InTi₄N₃ (space group P6₃/mmc) was studied in r2SCAN, where its enthalpy of formation equals -1.60 eV per atom.

LaRhSe3 (space group Pnma) was studied in r2SCAN, where its enthalpy of formation equals -1.43 eV per atom.

Within r2SCAN+U, Cs₂CoSiO₄ (space group Cmc2₁) is found to have an enthalpy of formation of -2.26 eV per atom.

Within r2SCAN, Ho₂Al₃Si₂ (space group C2/m) is found to have an enthalpy of formation of -0.59 eV per atom.

Within r2SCAN, BaY₂Si₂O₇F₂ (space group P-1) is found to have an enthalpy of formation of -3.66 eV per atom.

ordered Ba₀.₂₅Sr₂.₇₅AlO₄F (space group P422) was studied in r2SCAN+rVV10, where its enthalpy of formation equals -3.42 eV per atom.

Within r2SCAN+rVV10, Bi₂In₃S₇ (space group Cmc2₁) is found to have an enthalpy of formation of -0.52 eV per atom.

Within HSE06, Al3O3(PO4) (space group R3m) is found to have an enthalpy of formation of -2.92 eV per atom.

cinnabar-type HgSe (space group P3221) was studied in r2SCAN, where its enthalpy of formation equals -0.26 eV per atom. When HgSe (α, F-43m) is measured, the formation enthalpy is -0.295 eV/atom (298.15 K, third-law evaluation, uncertainty 20, torsion-effusion vapour pressure).

AlSiP₃ (space group Pnma) was studied in r2SCAN, where its enthalpy of formation equals -0.38 eV per atom.

Within r2SCAN+rVV10, InTeS (space group P2₁) is found to have an enthalpy of formation of -0.43 eV per atom.

Within r2SCAN, LaMnSi₂ (space group Cmcm) is found to have an enthalpy of formation of -0.66 eV per atom.

Within r2SCAN, Sr₅V₃O₁₃ (space group P6₃/m) is found to have an enthalpy of formation of -3.03 eV per atom.

Sc₂CO (space group R-3m) was studied in r2SCAN, where its enthalpy of formation equals -2.13 eV per atom.

YNiIn (space group P-62m) was studied in r2SCAN, where its enthalpy of formation equals -0.55 eV per atom.

Within r2SCAN, Na₂Mg₃Mo₄O₁₆ (space group P1) is found to have an enthalpy of formation of -2.43 eV per atom.

Zn5Se4S (space group R3m) was studied in optB86b-vdW, where its enthalpy of formation equals -0.71 eV per atom.

CaAg₂Si₂ (space group I4/mmm) was studied in r2SCAN, where its enthalpy of formation equals -0.30 eV per atom.

GeSi₂O₆ (space group C2) was studied in r2SCAN, where its enthalpy of formation equals -2.59 eV per atom.

TiS₂ (space group P-3m1) was studied in r2SCAN, where its enthalpy of formation equals -1.50 eV per atom. Experiment gives it a formation enthalpy of -426.9 kJ/mol (powder, combustion calorimetry).

Within r2SCAN, ScHf3Co8 (space group R3m) is found to have an enthalpy of formation of -0.28 eV per atom.

Within r2SCAN, ordered Hf₁.₅Zr₀.₅N (space group C2/m) is found to have an enthalpy of formation of -1.36 eV per atom.

Bi2OS2 (space group C2/m) was studied in r2SCAN+rVV10, where its enthalpy of formation equals -0.73 eV per atom.

Ba₃Mn₂O₈ (space group R-3m) was studied in r2SCAN, where its enthalpy of formation equals -2.56 eV per atom.

CaSnN₂ (space group Pna2₁) was studied in HSE06, where its enthalpy of formation equals -0.42 eV per atom.

Within r2SCAN, ZnInAlS₄ (space group I-4) is found to have an enthalpy of formation of -1.01 eV per atom.

Within HSE06, Ho₂SeS₂ (space group Fddd) is found to have an enthalpy of formation of -2.26 eV per atom.

Within r2SCAN, Mg₂HfZr₂ (space group I4/mmm) is found to have an enthalpy of formation of -0.02 eV per atom.

Within r2SCAN, Sr₃AlN₃ (space group P6₃/m) is found to have an enthalpy of formation of -0.97 eV per atom.

Within r2SCAN, TaNb₄C₄ (space group I4/m) is found to have an enthalpy of formation of -0.66 eV per atom.

Sc₃Cu₄Si₄ (space group Immm) was studied in PBEsol, where its enthalpy of formation equals -0.69 eV per atom.

Sr₂DyMoO₆ (space group P2₁/c) was studied in HSE06, where its enthalpy of formation equals -2.86 eV per atom.